DFT results

BiSnF5 [P21] / r²SCAN+rVV10 / computed smallest valence-to-conduction band separation at the same k-point: 4.29 eV
monoclinic Zn2SnSiN4 [Pc, monoclinic] / r²SCAN+rVV10 / average sound velocity vm: 4.38 km s⁻¹ / maximum sound velocity over all directions: 7.81 km s⁻¹ / minimum sound velocity over all directions: 3.60 km s⁻¹ / longitudinal acoustic impedance of the polycrystalline aggregate: 42.5 MRayl / Cahill–Watson–Pohl κL,min at T = 300 K: 1.29 W m⁻¹ K⁻¹
orthorhombic Ti2O3 (titanium(III) oxide) [Immm, orthorhombic], (150) slab / r²SCAN / γ_surf: 1.25 J m⁻²
rhombohedral ScNiBe2 [R-3m, rhombohedral] / r²SCAN / shear modulus G: 61 GPa / Young's modulus: 157 GPa
trigonal SrI2 (strontium iodide) [P-3m1, trigonal] / r²SCAN+rVV10 / B0: 12 GPa
rhombohedral NaScTe2 [R-3m, rhombohedral] / HSE / computed smallest valence-to-conduction band separation at the same k-point: 2.15 eV / computed electronic band gap Eg with SOC included: 1.08 eV; vs observed: band gap 1.2 eV (powder, optical absorption)
CaNb6Ga [P4/nmm] / r²SCAN / crystal density: 7.11 g/cm^3 / energy relative to the most stable decomposition products: 129 meV atom⁻¹ / cohesive energy (E_coh): 5.46 eV/atom / total DOS at the Fermi energy: 1.03 per eV per atom
SiSe2 [I-42d] / r²SCAN+rVV10 / V/N: 25.6 Å³/atom; vs observed: SiSe2 (Ibam): volume 28.25 Å³/atom (diffraction)